First-principles data

InAgY4 in P4/mmm, point defect Cu_Ag, substitution level 1/4 | MS-PBEl | average DOS within approximately ±0.4 eV of the Fermi level: 1.168 states/eV per atom
Y4AsTe3 in Cmmm, point defect P_As, substitution level 1/4 | HSE06 | average DOS within approximately ±0.4 eV of the Fermi level: 0.362 states/eV per atom
SnNi2Zr2 in P4_2/mnm | r2SCAN+rVV10 | average DOS within approximately ±0.4 eV of the Fermi level: 0.517 states/eV per atom
AlPd4Ca2Ge3 in P-4m2, point defect Pb_Al, substitution level 1/4 | SOGGA | average DOS within approximately ±0.4 eV of the Fermi level: 0.515 states/eV per atom
Nb2Ta3CN4 in P3m1 | r²SCAN | average DOS within approximately ±0.4 eV of the Fermi level: 0.301 states/eV per atom
CrHfAs in P31m, point defect Fe_Cr, substitution level 1/9 | r²SCAN | average DOS within approximately ±0.4 eV of the Fermi level: 0.643 states/eV per atom | degree of spin polarisation around E_F: -11.87 % | net spin magnetisation per cell: 10.48 μB | maximum local spin moment: 2.408 μB
FeCo2Si in Pm-3m | WC | average DOS within approximately ±0.4 eV of the Fermi level: 0.823 states/eV per atom | degree of spin polarisation around E_F: -53.84 % | maximum local spin moment: 2.832 μB [observed: FeCo2Si (L2_1 full Heusler, Fm-3m): ordered moment = 2.6 μB (for Fe, 300 K, XMCD at L2)]
ZnCoTi2 in P4/mmm | r2SCAN+rVV10 | average DOS within approximately ±0.4 eV of the Fermi level: 0.985 states/eV per atom